Computed values

Task: estimate the r2SCAN meta-GGA result for RbKCa₂F₆ (space group Fm3̄m, No. 225) (uniaxial [001] strain of +3%, laterally clamped).
Answer: average distance from each atom to its closest neighbor 2.419 Å, shortest K–X distance (X in the first shell) 3.142 Å and maximum distance from K to its first-shell neighbors 3.189 Å

Q: What does DFT (PBE) give for BaPd₃NiC (space group Pnma, No. 62)?
A: The ΔEf is -0.07 eV/atom.

Task: estimate the SCAN result for cubic TiH₂ (-2.4% [111] uniaxial strain).
Answer: N(E) within ~0.2 eV of EF 0.429 states/eV per atom, avg. Fermi velocity vF 2.232 10⁵ m/s, energy relative to the unstrained structure -2.299 meV atom⁻¹ and σ_uniaxial (tensile > 0) 1.815 GPa

Q: What does DFT (PBEsol) give for CoNi₂Al₃ (space group P4/mmm, No. 123)?
A: The volume is 11.6 Å3/atom.

Q: What does HSE06@PBE give for a sheet of As₄P₃Br₃?
A: The calculated minimum direct band gap is 1.582 eV.

Task: estimate the DFT (PBE) result for MgGe2ZnO4 (space group P3m1).
Answer: ΔEf -1.37 eV/atom

Q: What does Tersoff (force field) give for GeSi₅ (space group P2/m, No. 10) (external pressure of 3 GPa)?
A: The softest optical mode frequency at q = 0 (negative if unstable) is 118.2 cm-1.

Q: What does DFT (PBE) give for a sheet of Sb₂OTe₂?
A: The me* is 0.82 m_e.

Q: What does DFT-LDA give for InGa₂P₃ (space group Cc, No. 9) (remark: without LO-TO splitting)?
A: The highest phonon wavenumber at q = 0 (without LO–TO splitting) is 383 cm-1.

Task: estimate the DFT (PBE) result for orthorhombic tridymite (SiO2) (space group C2221) (+1.5% uniaxial strain along [100]).
Answer: volume 16.0 Å3/atom
As measured, unstrained SiO2 (C2221) has a volume of 15.08 Å³/atom (diffraction).

Task: estimate the DFT (PBE) result for Pd2Ni2GeSi3 (space group Pm) (+4.5% shear strain between [010] and [100]).
Answer: average distance from each atom to its closest neighbor 2.352 Å, shortest Pd–X distance (X in the first shell) 2.404 Å and maximum distance from Pd to its first-shell neighbors 2.905 Å

Task: estimate the LDA (VWN) result for Ba2RuNbO6 (space group P4/mmm).
Answer: net magnetic moment μ 0.07 μB/atom

Q: What does DFT (PBEsol) give for InGaO3 (space group R3c) (-1% biaxial strain in the (10-10) plane)?
A: The volume is 10.9 Å3/atom.
In experiments on unstrained InGaO3 (P63/mmc), the volume is 11.42 Å³/atom (diffraction).

Task: estimate the GW (G₀W₀@PBE) result for hexagonal GaN (under biaxial strain of +2.4% in the (112̄0) plane, other dimensions fixed).
Answer: calculated minimum direct band gap 2.308 eV
Measurements on unstrained GaN (hexagonal, P63mc) find a band gap of 3.4 eV.

Q: What does PET-MAD-S 1.6 (machine-learned potential) give for Ag₂HgGe (space group F4̄3m, No. 216)?
A: The volume is 19.3 Å3/atom.

Task: estimate the DFT (PBEsol) result for Pt₃Pd₃GeSi₂ (space group Amm2, No. 38) (ε_biax = -2.4% in the (001) plane).
Answer: a-axis lattice constant 3.404 Å, b-axis lattice constant 11.04 Å, lattice parameter c 6.890 Å, crystal density 13.26 g/cm3, average distance from each atom to its closest neighbor 2.444 Å and shortest Pd–X distance (X in the first shell) 2.377 Å